- hexagonal GaBNAs (space group #187), -1% uniaxial strain parallel to [11$\bar{2}$0]: PET-OMAD-S+D3(BJ) (machine-learned potential) lowest zone-centre optic mode frequency (negative when imaginary) -62.85 cm⁻¹
- orthorhombic ordered CdSe$_{0.5}$S$_{0.25}$Te$_{0.25}$ (space group #25), -1.5% uniaxial strain parallel to [100]: Stillinger-Weber (force field) cell volume per atom 28.2 Å^3/atom
- rhombohedral aluminum carbide (space group #166), +1% uniaxial strain parallel to [0001]: PBE lattice parameter along the a axis 3.352 angstrom, lattice constant c 25.38 angstrom, theoretical density 2.904 g cm⁻³, average nearest-neighbour interatomic distance 1.984 angstrom, minimum distance from C to its nearest neighbors 1.943 angstrom, longest center-to-vertex distance in the C coordination polyhedron 2.208 angstrom [expt.: unstrained Al4C3 (9R, R-3m): a = 3.33, c = 24.89 Å (X-ray diffraction); unstrained Al4C3 (R-3m): density 2.99 g/cm³ (specific gravity)]
- MgCdCl4, sheet, on the lattice of MgZnCl4: PBE ionization energy 7.72 eV
- cubic ZrCuHg$_2$ (space group #216), +1% (001) biaxial strain: PBE cell volume per atom 19.3 Å^3/atom [expt.: unstrained ZrCuHg2 (F-43m): volume 21.07 Å³/atom (diffraction)]
- Ag3Cu3Sn2 (space group Pmm2), +1.5% biaxial strain in the (001) plane, other dimensions held: PBEsol average nearest-neighbour interatomic distance 2.746 angstrom, minimum distance from Cu to its nearest neighbors 2.694 angstrom, longest center-to-vertex distance in the Cu coordination polyhedron 3.194 angstrom
- spinel Lu$_2$CdSe$_4$: PBE theoretical smallest direct gap 0.631 eV
- rocksalt calcium telluride: revPBE theoretical band gap 1.71 eV [expt.: optical gap 4.1 eV]
- rhombohedral Al$_2$CS (space group #160), -1.2% (0001) biaxial strain: r2SCAN+D3(BJ) (remark: doubtful) hole eff. mass (directional harmonic avg.) 0.509 mₑ
- cubic strontium titanate (space group #221): PBEsol shear modulus (VRH average) 117.4 GPa, E$_{Hill}$ 290.6 GPa, elastic constant C$_{11}$ 348.3 GPa, elastic constant C$_{12}$ 102.9 GPa, elastic constant C$_{44}$ 114.0 GPa [expt.: shear modulus 115 GPa, Young's modulus 267 GPa, C11 315.6 GPa (single crystal, 300 K), C12 100.64 GPa (cubic, single crystal, 298 K), C44 122 GPa (cubic perovskite, single crystal, 300 K, resonant ultrasound spectroscopy)]
- CaTiO2S (space group P4/mmm): MACE-MPA-0 (machine-learned potential) formation energy -2.55 eV/atom
- MgMnTe2 (space group P-3m1): LDA (remark: not the ground state) magnetic moment per atom 1.24 μB/atom